First-principles data

With PBE, we obtain for Cd3In2SiO8 (Cm) (-2% isotropic strain within the (100) plane) a lattice constant a of 18.45 Å, a lattice constant b of 3.285 Å, a lattice constant c of 6.243 Å, a density of 6.382 g/cm³, a mean distance to the nearest neighbour of 2.012 Å and a shortest distance from In to its first shell of neighbours of 2.149 Å.
Calculations on Ti5MoIr6 (Pm) (+1.5% isotropic strain within the (010) plane) with PBEsol yield a lattice constant a of 5.488 Å, a lattice constant b of 4.374 Å, a lattice constant c of 7.532 Å, a density of 13.80 g/cm³, a mean distance to the nearest neighbour of 2.615 Å and a shortest distance from Mo to its first shell of neighbours of 2.619 Å.
With PBEsol, we obtain for Cu2CoSnSe4 (Fmm2) (pressure: 1.5 GPa) a lattice constant a of 7.865 Å, a lattice constant b of 7.925 Å, a lattice constant c of 10.96 Å, a density of 6.032 g/cm³, a mean distance to the nearest neighbour of 2.354 Å and a shortest distance from Sn to its first shell of neighbours of 2.618 Å. In experiments on Cu2CoSnSe4 (tetragonal, I-42m) at ambient pressure, the density is 5.66 g/cm³ (X-ray density).
Calculations on ordered Ga0.5Al0.5N (P3m1) (+2% isotropic strain within the (11-20) plane) with PBEsol yield a lattice constant a of 3.185 Å, a lattice constant c of 5.198 Å, a density of 4.609 g/cm³, a mean distance to the nearest neighbour of 1.926 Å, a shortest distance from N to its first shell of neighbours of 1.916 Å and a longest distance from N to its first shell of neighbours of 1.987 Å.
Calculations on ordered Ge1.5Si1.5N4 (C2) (+2% isotropic strain within the (010) plane) with PBEsol yield a lattice constant a of 9.557 Å, a lattice constant b of 6.497 Å, a lattice constant c of 6.710 Å, a density of 4.625 g/cm³, a mean distance to the nearest neighbour of 1.774 Å and a shortest distance from N to its first shell of neighbours of 1.742 Å.
With PBE, we obtain for Ge3NiP3 (P21) a lattice constant a of 6.209 Å, a lattice constant b of 5.990 Å, a lattice constant c of 13.30 Å and a β of the conventional cell of 90.20 °.
With PBE, we obtain for RbSrClI2 (P4/mmm) (at 4 GPa) a lattice constant a of 6.119 Å, a lattice constant c of 5.344 Å, a density of 3.837 g/cm³, a mean distance to the nearest neighbour of 3.105 Å and a mean distance from the Sr site to its 2 nearest neighbours of 2.672 Å.
With PBE, we obtain for ordered NiSi0.25Ge0.75 (Pm) (+1% isotropic strain within the (001) plane) a lattice constant a of 5.408 Å, a lattice constant b of 3.477 Å, a lattice constant c of 5.738 Å, a density of 7.398 g/cm³, a mean distance to the nearest neighbour of 2.345 Å and a shortest distance from Ge to its first shell of neighbours of 2.353 Å.
Calculations on Sn3Ge3Si4 (Imm2) with PBE yield a lattice constant a of 4.140 Å, a lattice constant b of 4.178 Å, a lattice constant c of 29.73 Å, a density of 4.433 g/cm³, a mean distance to the nearest neighbour of 2.510 Å and a shortest distance from Sn to its first shell of neighbours of 2.594 Å.
Calculations on Cs2SrCo2F8 (R-3m) with PBE+U yield a lattice constant a of 6.272 Å and a lattice constant c of 22.91 Å.
With PBEsol, we obtain for LiZnPO4 (I-4) (uniaxial [001] strain of +1%) a lattice constant a of 4.705 Å, a lattice constant c of 7.494 Å, a density of 3.349 g/cm³, a mean distance to the nearest neighbour of 1.673 Å, a shortest distance from Li to its first shell of neighbours of 1.987 Å and a longest distance from Li to its first shell of neighbours of 1.987 Å.
With PBEsol, we obtain for a free-standing 2D crystal of PdSeO3 a lattice constant a of 3.902 Å, a lattice constant b of 6.446 Å, a mean distance to the nearest neighbour of 1.785 Å and a height between the outermost atoms of 3.951 Å.
Calculations on In2AlPSb2 (Cm) with PBEsol yield a lattice constant a of 14.40 Å, a lattice constant b of 4.374 Å, a lattice constant c of 6.174 Å, a density of 5.002 g/cm³, a mean distance to the nearest neighbour of 2.535 Å and a β of the conventional cell of 115.0 °.
Calculations on CdMnSe2 (Pm) (+1% biaxial strain in the (100) plane) with r²SCAN yield a lattice constant a of 7.270 Å, a lattice constant b of 4.301 Å, a lattice constant c of 7.418 Å, a density of 4.946 g/cm³, a mean distance to the nearest neighbour of 2.573 Å and a shortest distance from Cd to its first shell of neighbours of 2.643 Å.
With PBE, we obtain for HfTiBN (R3m) a lattice constant a of 3.191 Å, a lattice constant c of 15.91 Å, a density of 8.919 g/cm³, a mean distance to the nearest neighbour of 2.240 Å, a shortest distance from Ti to its first shell of neighbours of 2.226 Å and a longest distance from Ti to its first shell of neighbours of 2.246 Å.
With r²SCAN, we obtain for defect chalcopyrite CdGa2Se4 (-2% isotropic strain within the (001) plane) a lattice constant a of 5.696 Å, a lattice constant c of 11.06 Å, a density of 5.253 g/cm³, a mean distance to the nearest neighbour of 2.450 Å, a shortest distance from Cd to its first shell of neighbours of 2.642 Å and a longest distance from Cd to its first shell of neighbours of 2.642 Å. In experiments on unstrained CdGa2Se4 (I-4), a = 5.742, c = 10.73 Å. In experiments on unstrained CdGa2Se4 (defect chalcopyrite, I-4), the density is 5.32 g/cm³.
With rev-vdW-DF2, we obtain for 2H-MoTe2 (P63/mmc) a lattice constant a of 3.534 Å, a lattice constant c of 14.06 Å, a density of 7.666 g/cm³, a mean distance to the nearest neighbour of 2.731 Å, a shortest distance from Mo to its first shell of neighbours of 2.731 Å and a longest distance from Mo to its first shell of neighbours of 2.731 Å. Measurements on it find a = 3.519, c = 13.963 Å (2H hexagonal, powder, 300 K, X-ray pair distribution function refinement) and a density of 7.7 g/cm³.
With PBEsol, we obtain for CdTiH3F3 (Pmmm) (+1.2% uniaxial strain along [010]) a lattice constant a of 3.638 Å, a lattice constant b of 3.866 Å, a lattice constant c of 8.629 Å, a density of 3.015 g/cm³, a mean distance to the nearest neighbour of 1.849 Å and a shortest distance from Cd to its first shell of neighbours of 1.819 Å.
With PBE, we obtain for ordered WGe0.5Si1.5 (Imma) (pressure: 6 GPa) a lattice constant a of 4.563 Å, a lattice constant b of 9.138 Å, a lattice constant c of 7.903 Å, a density of 10.57 g/cm³, a mean distance to the nearest neighbour of 2.597 Å and a shortest distance from W to its first shell of neighbours of 2.581 Å.
With PBE, we obtain for a sheet of HfSTe a lattice constant a of 3.802 Å, a mean distance to the nearest neighbour of 2.669 Å and a height between the outermost atoms of 3.203 Å.
Calculations on ordered Sn0.75Ge0.25O2 (P2) with PBEsol yield a lattice constant a of 4.650 Å, a lattice constant b of 5.653 Å, a lattice constant c of 5.140 Å, a density of 6.844 g/cm³, a mean distance to the nearest neighbour of 1.964 Å and a β of the conventional cell of 91.31 °.
Calculations on BiMn2SbO6 (Cmcm) with PBE+U yield a lattice constant a of 8.367 Å, a lattice constant b of 13.44 Å and a lattice constant c of 5.707 Å.
Calculations on Ni2InSb (Fm-3m) (pressure: 8 GPa) with PBEsol yield a lattice constant a of 6.186 Å, a density of 9.933 g/cm³, a mean distance to the nearest neighbour of 2.678 Å, a shortest distance from In to its first shell of neighbours of 2.679 Å, a longest distance from In to its first shell of neighbours of 2.679 Å and a change in volume of -5.457 %.
Calculations on FePS3 (C2/m) (+1.5% biaxial strain in the (001) plane) with rVV10 yield a lattice constant a of 6.039 Å, a lattice constant b of 10.50 Å, a lattice constant c of 6.656 Å, a density of 3.022 g/cm³, a mean distance to the nearest neighbour of 2.161 Å and a shortest distance from Fe to its first shell of neighbours of 2.529 Å. Experiment gives FePS3 (C2/m) a = 5.934, b = 10.294, c = 6.709 Å (single crystal, single-crystal XRD, on the paper's own axes). Experiment gives unstrained FePS3 (C2/m) a density of 3.1 g/cm³ (X-ray density, X-ray diffraction).